Computed values

ordered SnS$_{0.4}$Se$_{0.4}$Te$_{0.2}$ (R3m); LAK (remark: doubtful: it includes the strain energy of another functional's geometry); energy of formation -0.30 eV/atom
Cd5Al3 (P4/mmm); PET-OMat-S (machine-learned potential); energy of formation 0.14 eV/atom
BaCuAlSi2 (I-4m2); r2SCAN+SOC; energy of formation -0.32 eV/atom
RuRhPtAl$_3$ (Amm2); HSE06; energy of formation -1.22 eV/atom
MgMn$_4$Sn (F-43m); RPA@r2SCAN; energy of formation 0.14 eV/atom
ordered Cs$_{0.5}$Rb$_{0.5}$CdBi (P4mm); optB88-vdW (remark: doubtful: it includes the strain energy of another functional's geometry); energy of formation -0.38 eV/atom
CuHg2InSe4 (I-4); r2SCAN; energy of formation -0.41 eV/atom
GeS$_2$ (P6$_3$/mmc); r2SCAN+D3(BJ); energy of formation 0.04 eV/atom; vs experimental value: GeS2 (P21/c): formation enthalpy = -125 kJ/mol (at 298 K, by fluorine bomb calorimetry)
Bi2ZrO5 (Cmc21); SevenNet-0 (machine-learned potential); energy of formation -1.97 eV/atom
Ta$_3$NbW$_2$C$_3$ (P3m1); HSE06; energy of formation -0.51 eV/atom
CaPbSn$_2$Te$_4$ (P2/m); HSE06 (remark: doubtful: it includes the strain energy of another functional's geometry); energy of formation -0.69 eV/atom
RbSrIrH$_6$ (F-43m); RPA@r2SCAN; energy of formation -0.52 eV/atom
ordered Ba$_{0.5}$Sr$_{0.25}$Ca$_{0.25}$ (Cmm2); rev-vdW-DF2; energy of formation 0.02 eV/atom
rhombohedral Al4C3 (R-3m); LDA; energy of formation -0.11 eV/atom; vs experimental value: formation enthalpy = -209 kJ/mol, or -0.309 eV/atom (298 K)
Pb$_2$MgSnTe$_4$ (P2/m); PBEsol; energy of formation -0.45 eV/atom
TiZrMoIr (F-43m); PET-OMat-S (machine-learned potential); energy of formation -0.54 eV/atom